DFT (r2SCAN) gives PrRu2B2 (Fddd) (remark: 4f levels left out) a calculated band gap of 0.00 eV. r²SCAN+rVV10 predicts that CeZr2O6 (Immm, #71) has a calculated band gap of 2.40 eV. GW (G0W0 from r²SCAN) predicts that RbTa(PO4)2 (C2/c, #15) (start: r²SCAN) has a calculated band gap of 6.60 eV. GW (G0W0 from r²SCAN) predicts that Li3Sc(BO3)2 (P21/c) has a calculated band gap of 8.41 eV. DD-r²SCANH with spin-orbit coupling gives smithsonite (zinc carbonate) a calculated band gap of 7.67 eV. an optimally tuned hybrid with spin-orbit coupling gives Rb3LuP2 (Ibam, #72) a calculated band gap of 1.94 eV. hybrid DFT (HSE06) gives thallium pyrovanadate (P-3m1, #164) a calculated band gap of 3.25 eV. hybrid DFT (HSE06) gives CsNaSiF6 (F-43m, #216) a calculated band gap of 9.06 eV. DFT (r2SCAN) gives Ti2NbAs (P4_2/mmc, #131) a calculated band gap of 0.00 eV. When Sr2MgSi2O7 (P-421m) is measured, the optical gap is 7.29 eV (powder, 10 K, host exciton peak in synchrotron VUV excitation spectrum). DFT (r2SCAN) predicts that Sr-åkermanite (Sr2MgSi2O7) (P-421m) has a calculated band gap of 5.26 eV. DFT (r2SCAN) gives In2GeF6 (P-3m1) a calculated band gap of 3.90 eV. r²SCAN+rVV10 predicts that anti-NiAs-type rhodium monoboride has a calculated band gap of 0.00 eV. r²SCAN+rVV10 gives Sn(NH3)2Br2 (Imm2) a calculated band gap of 2.48 eV. an optimally tuned hybrid with spin-orbit coupling predicts that Ba3In2O5Cl2 (I213) has a calculated band gap of 5.21 eV. PBE0 gives Y2TiSiO7 (Cm, #8) a calculated band gap of 7.02 eV. hybrid DFT (HSE06) predicts that LiSrLaSe3 (Imm2, #44) has a calculated band gap of 2.67 eV.